Task: estimate the HSE06+D3 result for BiInSe3 (R3m).
Answer: theoretical E_gap 1.42 eV
In the lab, BiInSe3 (alloy, R-3m) shows a band gap of 0.85 eV (film, optical).